We ran EAM (force field) on PdCo2Fe5 [#119] and found that its mean atomic volume is 11.8 A^3/atom. We ran PET-OMat-S (machine-learned potential) on RuAg [#221] and found that its mean atomic volume is 15.7 A^3/atom. When tetragonal CHN (at a pressure of 0.5 GPa) is calculated with LDA, the mean atomic volume is 10.2 A^3/atom. We ran PET-OMat-S (machine-learned potential) on CaInVF6 [P312] (-1% uniaxial strain along [0001]) and found that its mean atomic volume is 18.5 A^3/atom. When TiZrSe4 [#10] (-1% uniaxial strain parallel to [010]) is calculated with LDA, the mean atomic volume is 21.4 A^3/atom. In experiments on unstrained TiZrSe4 (P2/m), the volume is 23.13 Å³/atom (diffraction). We ran GGA-PBEsol on BiCoRbCl6 [#149] (alternating spin-up and spin-down (0001) planes) and found that its mean atomic volume is 30.6 A^3/atom. When SiH4 [I-43m] is calculated with LDA, the mean atomic volume is 10.9 A^3/atom. When Sc2CuAlO5 [P3m1] is calculated with rev-vdW-DF2, the mean atomic volume is 11.7 A^3/atom. We ran r2SCAN+rVV10 on Ti12CO3N2 [#35] and found that its mean atomic volume is 12.3 A^3/atom. When MoWP2As2 [#8] ((010) biaxial strain, ε = +2.25%) is calculated with GGA-PBEsol, the mean atomic volume is 16.0 A^3/atom. When NiTa [#221] is calculated with HISS, the mean atomic volume is 14.1 A^3/atom. When Sn7Si4C3 [#160] is calculated with r²SCAN, the mean atomic volume is 22.1 A^3/atom. When 1T-vanadium disulfide [#164] (at a pressure of 1.5 GPa) is calculated with r2SCAN+D3(BJ), the mean atomic volume is 16.3 A^3/atom. We ran r²SCAN on MoTi3N4 [#166] ((0001) biaxial strain, ε = +3%) and found that its mean atomic volume is 10.0 A^3/atom. We ran GGA-PBEsol on TaFe6Ga [P4/mmm] and found that its mean atomic volume is 12.0 A^3/atom. When La4GeAsSe2 [#74] (46% unlike-species pairs, Imma ordering) is calculated with GGA-PBEsol, the mean atomic volume is 28.3 A^3/atom.